Computed values

| Formula | Space group | System | Theory | Remark | Result | observed |
|---|---|---|---|---|---|---|
| Cs2PbHgBr6 | P4/mmm | - | PBE | - | a-axis length 5.901 Å; c 11.51 Å; D_calc 4.776 g/cm3; average nearest-neighbour interatomic distance 3.090 Å; minimum distance from Pb to its nearest neighbors 2.950 Å; maximum first-shell bond length around lead 3.018 Å | - |
| MgCrO2 | R-3m | - | PBEsol | not the ground state | formation enthalpy -1.84 eV atom⁻¹ | - |
| palladium | - | under biaxial strain of +2% in the (001) plane | MEAM (force field) | - | volume 14.8 Å^3/atom | unstrained Pd (Fm-3m): volume = 14.75 Å³/atom (diffraction) |
| KAlSiO4 | P31c | under biaxial strain of -3% in the (0001) plane | PET-OMat-S (machine-learned potential) | - | volume 14.2 Å^3/atom | unstrained KAlSiO4 (P31c): volume = 14.32 Å³/atom (diffraction) |
| InAl3AsBi3 | Cm | - | PET-OMat-S (machine-learned potential) | - | Hill shear modulus 21.43 GPa; Hill Young's modulus EH 54.98 GPa; Voigt-Reuss-Hill Poisson ratio ν_VRH 0.282; aggregate compressional wave velocity VP 3.496 km/s; vt (polycrystal) 1.925 km/s; Debye temperature (elastic) 200.8 K | - |
| ordered Zr0.75Hf0.25O2 | P-4m2 | +2.25% biaxial strain in (001), no Poisson relaxation | PBEsol | - | average nearest-neighbour interatomic distance 2.090 Å; minimum distance from O to its nearest neighbors 2.083 Å; maximum first-shell bond length around oxygen 2.093 Å | - |
| Co3Ni5B4 | Amm2 | -3% biaxial strain in the (001) plane, other dimensions held | PET-OMat-S (machine-learned potential) | - | total energy per atom referenced to zero strain 31.47 meV/atom; mean biaxial stress (tension positive) -21.04 GPa | - |
| Fe4Ni | Fmmm | under biaxial strain of -2% in the (001) plane | PET-OMat-S (machine-learned potential) | - | total energy per atom referenced to zero strain 8.816 meV/atom; mean biaxial stress (tension positive) -6.448 GPa | - |
| CsBa2AsBr2 | P-6m2 | +1.5% biaxial strain in the (0001) plane | HSE06 | - | theoretical minimum direct band gap 1.529 eV | - |
| Ba3HfTi2O9 | Pmm2 | under biaxial strain of +2.4% in the (100) plane | r2SCAN | doubtful | me* 0.95 mₑ | - |
| ordered NiSi0.25Ge0.75 | Pm | under biaxial strain of +2.4% in the (010) plane | PBE | - | a-axis length 5.483 Å; b 3.314 Å; c 5.939 Å; D_calc 7.396 g/cm3; average nearest-neighbour interatomic distance 2.350 Å; minimum distance from Si to its nearest neighbors 2.291 Å | - |
| Y2MnFePb2 | P-4m2 | - | PBEsol | - | total density of states (TDOS) at EF 0.962 states/eV per atom; spin polarisation near the Fermi level -41.11 %; maximum site-projected spin moment 3.406 μ_B | - |
| Lu3InN4 | I4/mmm | - | r2SCAN | - | volume 13.2 Å^3/atom | - |
| Ba3IrMn2O9 | R3m | -3% biaxial strain in the (0001) plane | PBEsol | - | net spin moment 0.07 μ_B/atom | - |
| ordered Ge0.0625Si0.9375 | Amm2 | under biaxial strain of +0.5% in the (010) plane | r2SCAN | - | a-axis length 7.755 Å; b 7.694 Å; c 10.95 Å; D_calc 2.511 g/cm3; average nearest-neighbour interatomic distance 2.360 Å; minimum distance from Ge to its nearest neighbors 2.395 Å | - |
| Fe3Co2 | Fmmm | - | LDA | - | theoretical Eg 0.00 eV | - |